r²SCAN run on Sr(BF4)(PF6) in P-62m (remark: signs depend on the cell's orientation) finished: second harmonic generation (SHG) coefficient d11 = 0.01 pm/V
r²SCAN run on 6H-SiC finished: elastic tensor component C11 = 524 GPa, elastic tensor component C12 = 110 GPa, elastic tensor component C13 = 51.9 GPa, elastic tensor component C33 = 576 GPa, elastic tensor component C44 = 175 GPa; vs measured: C11 500 GPa (6H, 300 K, ultrasonic resonance), C12 111 GPa (6-layer polytype, single crystal, 300 K), C13 52 GPa (6H), C33 553 GPa (6H), C44 163 GPa (6-layer polytype, single crystal, 300 K)
HSE06 run on BaTm2S4 in Pnma finished: electronic dielectric constant = 5.31, refractive index = 2.31, linear birefringence = 0.052, below-bandgap Fresnel reflectance = 0.156, electronic part of the polarisability (α_el) = 24.2 Å³ per formula unit
HSE06 + spin-orbit coupling run on Pb3Ga3Ge2SbO14 in P321, p-type transport finished: (PF/τ)_max (300 K) = 7.0 ×10¹⁰ W/(m K² s), (PF/τ)_max (600 K) = 10 ×10¹⁰ W/(m K² s), (PF/τ)_max (900 K) = 10 ×10¹⁰ W/(m K² s)
r2SCAN+U run on HoVO3 in Pnma, for T = 600 K finished: phonon thermal conductivity in the a direction inside one 100 nm grain = 2.8 W/m·K, single-grain lattice thermal conductivity κ_l (b axis, 100 nm grain) = 2.7 W/m·K, intragrain lattice thermal conductivity along c for a grain size of 100 nm = 2.5 W/m·K
r2SCAN + spin-orbit coupling run on BaTa2O3(AsO4)2 in R-3m, p-type transport finished: thermoelectric power (TEP) at 600 K with doping of 1e+18 per cubic centimetre = 794 uV/K, thermoelectric power (TEP) at 600 K with doping of 1e+19 per cubic centimetre = 595 uV/K, thermoelectric power (TEP) at 600 K with doping of 1e+20 per cubic centimetre = 397 uV/K, thermoelectric power (TEP) at 600 K with doping of 1e+21 per cubic centimetre = 198 uV/K
HSE06 + spin-orbit coupling run on AgTi2(PO4)3 in R-3c, electrons (remark: The electrons are so heavy that they may hop rather than move in bands, which the calculation assumes) finished: thermoelectric power (TEP) at room temperature with doping of 1e+18 per cubic centimetre = -723 uV/K, thermoelectric power (TEP) at room temperature with doping of 1e+19 per cubic centimetre = -525 uV/K, thermoelectric power (TEP) at room temperature with doping of 1e+20 per cubic centimetre = -327 uV/K, thermoelectric power (TEP) at room temperature with doping of 1e+21 per cubic centimetre = -133 uV/K
r2SCAN+rVV10 run on K2CuP in Cmcm, for T = 300 K finished: phonon thermal conductivity in the a direction inside one 100 nm grain = 1.6 W/m·K, single-grain lattice thermal conductivity κ_l (b axis, 100 nm grain) = 1.5 W/m·K, intragrain lattice thermal conductivity along c for a grain size of 100 nm = 2.0 W/m·K
HSE06 + spin-orbit coupling run on Ba2TiOF6 in Cc, negative charge carriers (e⁻) finished: thermoelectric power (TEP) at 900 K with doping of 1e+18 per cubic centimetre = -841 uV/K, thermoelectric power (TEP) at 900 K with doping of 1e+19 per cubic centimetre = -643 uV/K, thermoelectric power (TEP) at 900 K with doping of 1e+20 per cubic centimetre = -445 uV/K, thermoelectric power (TEP) at 900 K with doping of 1e+21 per cubic centimetre = -247 uV/K
r2SCAN+rVV10 run on BaSrMgS3 in Pnma finished: ΔE_f = -2.2 eV/atom
r2SCAN+U run on TbCrTeO6 in P-31c, at 600 K finished: median mean free path Λ of thermal energy carriers = 20 nm, median heat-carrier speed = 2.9 km s⁻¹, median phonon scattering time for heat-carrying modes = 6.9 ps
r²SCAN run on chalcopyrite AgInS2 finished: average second-order on-site IFC of Ag atoms = 42 N/m, average second-order on-site IFC of In atoms = 155 N/m, average second-order on-site IFC of S atoms = 128 N/m
HSE06 + spin-orbit coupling run on Ba5As2OS in Cmc21 finished: σ_a/τ (undoped, 600 K) = 0.00014 ×10¹⁸ per Ω m s, σ_a/τ (undoped, 900 K) = 0.0089 ×10¹⁸ per Ω m s, b-axis electrical conductivity per relaxation time σ/τ of the undoped material at 600 K = 1.5e-05 ×10¹⁸ per Ω m s, b-axis electrical conductivity per relaxation time σ/τ of the undoped material at 900 K = 0.00081 ×10¹⁸ per Ω m s, relaxation-time-normalized electrical conductivity of the undoped crystal parallel to the c axis at 600 K = 7.2e-05 ×10¹⁸ per Ω m s, relaxation-time-normalized electrical conductivity of the undoped crystal parallel to the c axis at 900 K = 0.0050 ×10¹⁸ per Ω m s
r²SCAN run on L12 FePd3 in Pm-3m, for T = 300 K finished: frequency at which the normalised accumulated lattice thermal conductivity reaches 50% = 72 cm⁻¹, frequency at which the normalised accumulated lattice thermal conductivity reaches 90% = 157 cm⁻¹
r²SCAN run on SrRhRuO6 in P312, for T = 600 K finished: κ_lat = 2.8 W/m·K, phonon thermal conductivity of the isotopically pure crystal = 2.8 W/m·K, lattice contribution to the thermal conductivity with 100 nm grains = 2.5 W/m·K, phononic thermal diffusivity = 1.0 mm²/s, constant-volume heat capacity = 2.81 MJ/(m³ K), heat-capacity-weighted relative anharmonic linewidth (% of phonon frequency) = 4.0
r²SCAN run on K2Zr(NH2)6 in R-3c finished: average second-order on-site IFC of K atoms = 31 N/m, average second-order on-site IFC of Zr atoms = 346 N/m, average second-order on-site IFC of N atoms = 554 N/m, average second-order on-site IFC of H atoms = 257 N/m
r²SCAN run on Mg4Rh7P6 in Im-3m finished: average volume per atom = 14 A^3/atom; vs measured: volume 14.18 Å³/atom (diffraction)
r2SCAN+U run on βII-Li2FeSiO4 finished: rms vibrational amplitude of Si in the a direction at 298 K = 0.063 Å, b-axis RMS displacement of Si at 298 K = 0.071 Å, Si c-axis RMS displacement at 298 K = 0.074 Å, rms vibrational amplitude of O in the a direction at 298 K = 0.079 Å, b-axis RMS displacement of O at 298 K = 0.085 Å, O c-axis RMS displacement at 298 K = 0.089 Å
r²SCAN run on Ge2B2O5 in P1 (remark: signs depend on the cell's orientation) finished: piezoelectric constant e21 = 0.14 C m⁻², piezoelectric constant e22 = 0.47 C m⁻², piezoelectric constant e23 = 0.13 C m⁻², piezoelectric constant e24 = -0.02 C m⁻², piezoelectric constant e25 = -0.13 C m⁻², piezoelectric constant e26 = -0.19 C m⁻²
r²SCAN run on paraelectric KH2PO4 (remark: has imaginary modes; without LO-TO splitting) finished: maximum zone-center phonon frequency (no LO-TO splitting) = 1387 cm⁻¹
r2SCAN+rVV10 run on AsTeCl in P3m1, for T = 300 K finished: median speed of the phonons responsible for heat conduction along the hardest heat-flow direction = 1.2 km s⁻¹, median phonon lifetime (heat-carrying modes, minimum-κ direction) = 18 ps
r²SCAN run on CaY2ZrO6 in R3 finished: constant-volume specific heat (Cv, 298 K) = 0.493 J g⁻¹ K⁻¹
HSE06 + spin-orbit coupling run on K2La2Ti3O10 in I4/mmm, electrons finished: (PF/τ)_max (300 K) = 3.9 ×10¹⁰ W/(m K² s), (PF/τ)_max (600 K) = 7.5 ×10¹⁰ W/(m K² s), (PF/τ)_max (900 K) = 11 ×10¹⁰ W/(m K² s)
r2SCAN and r2SCAN+rVV10 run on CuBe2GaTe4 in I-42m (remark: signs depend on the cell's orientation) finished: Pockels coefficient r63 = -2.07 pm/V, Pockels coefficient r41 = -1.98 pm/V
r2SCAN + spin-orbit coupling run on Ag2GeTe2S in Cmc21 (remark: The undoped crystal's own electrons and holes change the coefficient by 10 μV/K or more up to 10¹⁸ per cm³ at 300 K, up to 10¹⁹ at 600 K and up to 10²⁰ at 900 K, and the second set's often at heavier doping and lower temperature too. Those values, of which some even have their sign reversed, hang on the gap, and on giving electrons and holes the same relaxation time. r2SCAN usually makes a gap too narrow. HSE06 gives these bands a gap of 0.62 eV) finished: intrinsic S at room temperature (DOS scattering model) = -352 uV/K, intrinsic S at T = 600 K (DOS scattering model) = -183 uV/K, intrinsic S at T = 900 K (DOS scattering model) = -136 uV/K
r2SCAN + spin-orbit coupling run on HgBeSe2 in I-42d, holes finished: thermoelectric power (TEP) at room temperature with doping of 1e+18 per cubic centimetre = 476 uV/K, thermoelectric power (TEP) at room temperature with doping of 1e+19 per cubic centimetre = 287 uV/K, thermoelectric power (TEP) at room temperature with doping of 1e+20 per cubic centimetre = 137 uV/K, thermoelectric power (TEP) at room temperature with doping of 1e+21 per cubic centimetre = 51 uV/K
r2SCAN+U run on BaMoSbO6 in P312, for T = 600 K finished: phonon thermal conductivity along the a axis = 2.3 W/m·K, lattice contribution to the b-axis thermal conductivity = 2.3 W/m·K, κ_lat (c axis) = 1.1 W/m·K
r²SCAN run on BaZn3 in Pmmn finished: SC gap = 0.44 meV, superconducting gap spread = 33 %, London penetration depth λ_L = 60 nm, coherence length = 150 nm, electronic heat capacity coefficient renormalised by electron-phonon coupling = 9.9 mJ/(K² mol of formula units), N(E_F) for both spins = 0.60 per eV per atom
r2SCAN+rVV10 run on ordered SrSe0.75S0.25 in R-3m, for T = 600 K finished: phonon thermal conductivity in the a direction inside one 100 nm grain = 3.3 W/m·K, single-grain lattice thermal conductivity κ_l (b axis, 100 nm grain) = 3.3 W/m·K, intragrain lattice thermal conductivity along c for a grain size of 100 nm = 2.9 W/m·K
HSE06 + spin-orbit coupling run on ordered CdTe0.5Se0.5 in P-4m2, negative charge carriers (e⁻) finished: thermoelectric power (TEP) at 600 K with doping of 1e+18 per cubic centimetre = -298 uV/K, thermoelectric power (TEP) at 600 K with doping of 1e+19 per cubic centimetre = -128 uV/K
r2SCAN + spin-orbit coupling run on Ag3PO4 in I-42m (remark: The undoped crystal's own electrons and holes change the coefficient by 10 μV/K or more up to 10¹⁹ per cm³ at 600 K and up to 10²⁰ at 900 K, and the second set's often at heavier doping and lower temperature too. Those values, of which some even have their sign reversed, hang on the gap, and on giving electrons and holes the same relaxation time. r2SCAN usually makes a gap too narrow. HSE06 gives these bands a gap of 1.64 eV) finished: intrinsic a-axis thermopower at room temperature = -344 uV/K, intrinsic a-axis thermopower at 600 K = -168 uV/K, intrinsic a-axis thermopower at 900 K = -125 uV/K, intrinsic S_cc(300 K) = -602 uV/K, intrinsic S_cc(600 K) = -357 uV/K, intrinsic S_cc(900 K) = -271 uV/K
r2SCAN+U and HSE06 run on CoIn2GeO6 in R3 finished: ω_LO,max = 672 cm⁻¹